Calculated properties

formula, space group, case, theory, remark, result, measured
Zn5Se4Te, R3m, -, DFT (LDA), -, CBM effective mass 0.08 m0, -
tau-Co23B6, -, "neutral interstitial carbon (C_i), 29 atoms/cell", DFT-PBE, -, electronic density of states near the Fermi level (within about 0.4 eV) 1.054 states/eV per atom; spin polarisation in the vicinity of the Fermi level -55.09 %; M_tot per cell 27.02 μ_B; maximum spin magnetic moment on a single atom 1.920 μ_B, -
Co2PBr, "P-6m2, hexagonal", -, DFT-PBEsol, -, ΔH_f -0.26 eV/atom, -
ordered In0.5Ga0.25Al0.25N, "R3m, rhombohedral", -, PET-MAD-S 1.6 (machine-learned potential), -, ΔH_f -0.53 eV/atom, -
Bh CoPt, P-6m2, "(11-20) surface, 8.0 Å film", DFT-PBEsol, -, electronic density of states near the Fermi level (within about 0.2 eV) 1.337 states/eV per atom; spin polarisation in the vicinity of the Fermi level -74.40 %; maximum spin magnetic moment on a single atom 2.036 μ_B, -
InLiO, "P4/mmm, tetragonal", "(110) surface plane, 4.3 Å thick film", DFT-PBE, -, surface energy 0.45 J m-2, -
InGaO3 II, -, "(10-10) surface plane, 8.6 Å thick film", HSE06@PBE, -, calculated minimum vertical band gap 2.814 eV, "bulk InGaO3 (β-Ga2O3 type, C2/m): band gap 3.3 eV (approximate)"
Ga2AlAs2Sb, "I-4m2, tetragonal", -, PET-OMAD-S (machine-learned potential), -, wavenumber of the lowest-lying optical phonon at the Brillouin zone centre (negative if imaginary) 60.86 cm-1, -
indium(I) chloride, "Cmcm, orthorhombic", "cadmium substituting for indium (Cd_In), with 12.5% cadmium", hybrid DFT (HSE06), -, calculated width of the largest electronic gap close to E_F 0.425 eV; calculated energy gap between occupied and unoccupied states 0.238 eV; M_tot per cell 1 μ_B; maximum spin magnetic moment on a single atom 0.229 μ_B, -
zinc germanate, "I-42d, tetragonal", "neutral interstitial lithium (Li_i), 28-atom supercell, elemental reference states", DFT-PBE, doubtful: it includes the strain energy of another functional's geometry, formation energy 0.20 eV, -
M'-yttrium tantalate, -, "nitrogen substituting for oxygen (N_O) (3-fold site), with 6.25% nitrogen", DFT-PBE, -, a 5.155 Å; lattice parameter b 5.559 Å; cell parameter along the c axis 5.343 Å; ⟨d_NN⟩ at the dopant site 1.950 Å; volumetric strain based on volume per atom 0.894 %, -
ordered Sc0.5Al0.5N, "P4/mmm, tetragonal", "neutral vacancy on the nitrogen sublattice (V_N) (next to 2 Al and 4 Sc), 32-atom supercell, elemental reference states", PET-OMat-S (machine-learned potential), -, formation energy 3.52 eV, -
DyNiSb, F-43m, "Hf substituting for Dy, 25% Hf", DFT (r2SCAN), -, electronic density of states near the Fermi level (within about 0.4 eV) 0.512 states/eV per atom; spin polarisation in the vicinity of the Fermi level -82.14 %; M_tot per cell 14.24 μ_B; maximum spin magnetic moment on a single atom 4.687 μ_B, -
α-MoSi2, I4/mmm, "(110) surface, 4.6 Å film", DFT (LDA), doubtful: it includes the strain energy of another functional's geometry, surface energy 2.46 J m-2, -
TaZrS4, P2/m, "sheet, 1 layer", r²SCAN+rVV10, -, vacuum work function 5.28 eV, -
barium hydride chloride, -, "film, in (100) orientation,, roughly 9 Å in thickness, outermost Ba sites occupied by Pb", DFT-PBEsol, -, vertical distance between the top and bottom atoms 6.478 Å; distance from a substituent to the closest unsubstituted atom of the slab 1.984 Å, -
Mn2NiO3, "P-3m1, trigonal", "(10-10) surface plane, 5.3 Å thick film", DFT-PBEsol, "doubtful: differences from other cells or methods may come from unequal k-meshes, smearings or other settings", maximum spin magnetic moment on a single atom 3.252 μ_B, -
ordered AlP0.2As0.8, "I-4m2, tetragonal", "(100) surface plane, 4.0 Å thick film", hybrid DFT (HSE06), -, calculated minimum vertical band gap 2.850 eV, -
AlN, Fm-3m, "(001) surface, 14.2 Å film", MACE-MPA-0 (machine-learned potential), -, surface energy 1.27 J m-2, -
ordered BiSbSe1.25S0.25Te1.5, "Pm, monoclinic", -, PBE+D3(BJ), doubtful: the gap is so narrow that the bands may be inverted, CBM effective mass 0.19 m0, -
RuIrGeSi, "P4mm, tetragonal", "(110) surface plane, 10.3 Å thick film", AM05, -, vacuum work function 4.84 eV, -
FeCoNi2, Pmmm, -, DFT-PBEsol, -, ΔH_f 0.10 eV/atom, -
body-centered cubic gold, -, -, MACE-MPA-0 (machine-learned potential), -, cell volume per atom 18.2 A^3/atom, Au (Fm-3m): volume 16.96 Å³/atom (diffraction)
anti-Ruddlesden–Popper Ca4As2O, "I4/mmm, tetragonal", "(100) surface plane, 9.0 Å thick film", DFT-PBEsol, -, average nearest-neighbor distance ⟨d_NN⟩ 2.548 Å; vertical distance between the film's topmost and bottommost nuclei 7.050 Å; shortest interatomic distance 2.250 Å, -